Simulation summary

When SrRuO3 (Pnma) is measured, the ordered moment is 1.4 μB (for Ru, neutron powder diffraction).
Task: estimate the LAK result for tetragonal monostrontium ruthenate [I4/mcm].
Answer: DOS within ~0.2 eV of E_F 0.239 states/eV per atom, spin polarization near the Fermi level -89.54 % and largest local magnetic moment (spin contribution) 1.447 Bohr magnetons

Task: estimate the DFT (PBEsol) result for MnP-type iridium monosilicide [Pnma] (cell parameters taken from PtSi).
Answer: DOS within ~0.2 eV of E_F 0.578 states/eV per atom

Task: estimate the r2SCAN meta-GGA result for cubic BaMoO3 (+2% (110) biaxial strain).
Answer: DOS within ~0.2 eV of E_F 0.396 states/eV per atom, elastic strain energy 9.406 meV per atom and mean in-plane stress (negative in compression) 6.004 GPa

Task: estimate the LDA (VWN) result for NaCl-type neodymium monosulfide.
Answer: DOS within ~0.2 eV of E_F 5.806 states/eV per atom, average band velocity magnitude at E_F 0.483 10⁵ m/s, spin polarization near the Fermi level 95.15 % and largest local magnetic moment (spin contribution) 3.425 Bohr magnetons

Q: What does DFT (PBEsol) give for hexagonal Co3Ge2 [P-6m2]?
A: The DOS within ~0.2 eV of E_F is 0.935 states/eV per atom, the spin polarization near the Fermi level is -30.75 %, the G_VRH is 74.15 GPa, the Young's modulus (Voigt–Reuss–Hill average) is 196.8 GPa, the elastic modulus C11 is 295.1 GPa and the elastic modulus C12 is 169.4 GPa.

Task: estimate the r2SCAN meta-GGA result for TiNbGe2 [Cmmm] (-0.5% biaxial strain in the (001) plane).
Answer: DOS within ~0.2 eV of E_F 0.485 states/eV per atom, average band velocity magnitude at E_F 4.396 10⁵ m/s, elastic strain energy 0.489 meV per atom and mean in-plane stress (negative in compression) -0.916 GPa

Task: estimate the DFT (PBE) result for cubic AlCu2Zr [Fm-3m] (cell parameters taken from ZrCu2Cd).
Answer: DOS within ~0.2 eV of E_F 0.348 states/eV per atom, average band velocity magnitude at E_F 6.709 10⁵ m/s, G_VRH 35.18 GPa, Young's modulus (Voigt–Reuss–Hill average) 93.35 GPa, elastic modulus C11 120.6 GPa and elastic modulus C12 74.32 GPa

Q: What does DFT (PBE) give for tetragonal IrNiSi2 [P4mm]?
A: The DOS within ~0.2 eV of E_F is 0.396 states/eV per atom and the average band velocity magnitude at E_F is 4.409 10⁵ m/s.